Computed values

Ti2N2O (I4/mmm) | DFT (r2SCAN) | average volume per atom: 14 Å³/atom
L12 HfPt3 (Pm-3m), -1.5% (001) biaxial strain | hybrid DFT (HSE06) | average volume per atom: 16 Å³/atom; vs expt.: unstrained HfPt3 (P63/mmc): volume = 15.83 Å³/atom (diffraction)
PdSe2Br6 (P-1), P = 2 GPa | r²SCAN+D3(BJ) | average volume per atom: 27 Å³/atom
BaCaMo4O8 (Amm2) | DFT (r2SCAN) | average volume per atom: 12 Å³/atom
α-boron (R-3m) | PET-OMat-S (machine-learned potential) | average volume per atom: 7 Å³/atom; vs expt.: volume = 7.32 Å³/atom (diffraction)
Sn2TiSe4Te2 (C2/m), P = 1.5 GPa | r²SCAN+D3(BJ) | average volume per atom: 26 Å³/atom
Sc2InAlN4 (R-3m), -0.75% biaxial strain in the (0001) plane | DFT-PBEsol | average volume per atom: 11 Å³/atom
AgNO3 (silver(I) nitrate) (R3c) | DFT-PBEsol | average volume per atom: 13 Å³/atom; vs expt.: AgNO3 (Pbca): volume = 12.97 Å³/atom (diffraction)
WSeTe (P-3m1) | r²SCAN+rVV10 | average volume per atom: 23 Å³/atom
Y2Sc2As3S (Cmmm) | DFT-PBEsol | average volume per atom: 21 Å³/atom
Ta2Ti3VC3 (P3m1) | DFT (r2SCAN) | average volume per atom: 13 Å³/atom
YInTe2 (R-3m) | WC | average volume per atom: 32 Å³/atom
CdHgZn2Se4 (P-42m) | DFT-PBEsol | average volume per atom: 25 Å³/atom
4H-Ge (P63/mmc), started as P63/mmc | DFT (r2SCAN) | average volume per atom: 23 Å³/atom; vs expt.: Ge (Fd-3m): volume = 22.63 Å³/atom (diffraction)
LaAuCdGe2 (I-4m2) | r²SCAN+D3(BJ)-ATM | average volume per atom: 22 Å³/atom
In5Ga2As3Sb4 (R3m) | AM05 | average volume per atom: 31 Å³/atom
Ga2SbB2P5 (Cm) | DFT-PBEsol | average volume per atom: 19 Å³/atom
CdAlBiTe (Cm) | PET-MAD-S 1.6+D3(BJ) (machine-learned potential) | average volume per atom: 33 Å³/atom
In3AlNAs3 (Cm) | hybrid DFT (HSE06) | average volume per atom: 23 Å³/atom
K2TiNbO6 (Fm-3m) | PET-OMAD-S (machine-learned potential) | average volume per atom: 12 Å³/atom
MgY2Co2 (Immm), P = 1.5 GPa | DFT (LDA) | average volume per atom: 18 Å³/atom
ZnSc2GeN4 (I-4) | hybrid DFT (HSE06) | average volume per atom: 13 Å³/atom
gamma-germanium(IV) nitride | DFT (r2SCAN) | average volume per atom: 10 Å³/atom
CdSc2ZrO (P4/mmm) | DFT (r2SCAN) | average volume per atom: 18 Å³/atom